Computed values

With r2SCAN+rVV10, we obtain for InAs3Se6 (P21/m) a formation energy of -0.25 eV per atom.
Calculations on Ni₂CoSc₄ (I4/mmm) (no spin) with r²SCAN yield a formation energy of -0.32 eV per atom.
With r²SCAN, we obtain for Pt₂UCaGe₂ (Imm2) a formation energy of -0.94 eV per atom.
Calculations on Ga₂La (P6/mmm) with r²SCAN yield a formation energy of -0.82 eV per atom. Measurements on Ga2La (P6/mmm) find a formation enthalpy of -207.6 kJ/mol (298 K, direct synthesis calorimetry).